Simulation summary

Crystal & Space group & Case & Method & Volume [Å³/atom] & observed \\
\hline
KSc(SO4)2 & C2/m & - & PBE0 & 15.3 & - \\
Mn₂Na₂Cl₃F₃ & R32, No. 155 & - & DFT (r2SCAN) & 17.8 & - \\
CoK₃O₃Br & P6₃/m, No. 176 & - & r2SCAN+U+rVV10 & 20.5 & - \\
SnV₅B₂ & I4/mcm, No. 140 & - & DFT (r2SCAN) & 12.4 & - \\
Bi₂Au₆Ca & P3m1, No. 156 & - & DFT (r2SCAN) & 21.4 & - \\
BaLi₂ & P6/mmm, No. 191 & - & DFT (r2SCAN) & 39.1 & - \\
BeGeN₂ & P4₁2₁2, No. 92 & - & DFT (r2SCAN) & 9.6 & - \\
La2RhIrGe2 & P-4m2 & - & DFT (r2SCAN) & 22.1 & - \\
RuAgLa₂O₆ & P2₁/c, No. 14 & - & DFT (r2SCAN) & 13.8 & - \\
SrGeTeO₆ & P312, No. 149 & - & hybrid DFT (HSE06) & 13.5 & volume = 13.34 Å³/atom (diffraction) \\
Co₅Li & C2/m, No. 12 & - & DFT (r2SCAN) & 10.9 & - \\
ThPO₄Cl & P2₁/c, No. 14 & - & r2SCAN+rVV10 & 15.4 & - \\
VCu₃S₄ & I-42m, No. 121 & - & r2SCAN+rVV10 & 17.5 & VCu3S4 (P-43m): volume = 19.59 Å³/atom (diffraction) \\
MnSc2S4 & Fd-3m & - & DFT (PBE) & 21.3 & volume = 21.30 Å³/atom (diffraction) \\
K2Cr3SbO8 & P-1 & - & r2SCAN+U & 14.1 & - \\
Mn₄Co₃O₈ & R-3m, No. 166 & - & r2SCAN+U & 10.7 & - \\
Al₃IrSc₂ & P6₃/mmc, No. 194 & - & DFT (r2SCAN) & 17.0 & - \\
NiFeTi₂Sb₂ & R3m, No. 160 & nonmagnetic calculation & DFT (PBE) & 17.3 & - \\
ScNaPBr₇ & P-1, No. 2 & - & r2SCAN+rVV10 & 30.7 & - \\
Fe₅O₈ & P-1, No. 2 & - & DFT (r2SCAN) & 10.0 & - \\
FeCrAs & Pnma, No. 62 & - & DFT (r2SCAN) & 14.6 & - \\
AlNaS₂ & R-3m, No. 166 & - & r2SCAN+rVV10 & 17.6 & - \\
CaBiO2(NO2) & Cm & - & hybrid DFT (HSE06) & 15.0 & - \\
CoKO₂ & Pna2₁, No. 33 & - & r2SCAN+U & 15.2 & CoKO2 (P4/nmm): volume = 14.36 Å³/atom (diffraction) \\
TlPdTb₂ & Fm-3m, No. 225 & - & DFT (PBE) & 24.9 & - \\
TiMoBC & Cmcm & - & DFT (PBE) & 10.4 & - \\
Bi₂OS₂ & P4/nmm, No. 129 & - & optB86b-vdW & 21.9 & - \\
GaTlSe₂ & I4/mcm, No. 140 & - & DFT (PBE) & 27.6 & volume = 26.01 Å³/atom (diffraction) \\
W₃Se₂Br₁₂ & C2/m, No. 12 & - & r2SCAN+rVV10 & 28.9 & - \\
Li2Pd2Bi & R-3m & - & DFT (r2SCAN) & 16.8 & - \\
NbCo₅Ba₆O₁₇ & P-42m, No. 111 & - & r2SCAN+U & 13.6 & - \\
CaFeGe2O6 & C2/c & - & r2SCAN+U & 12.2 & - \\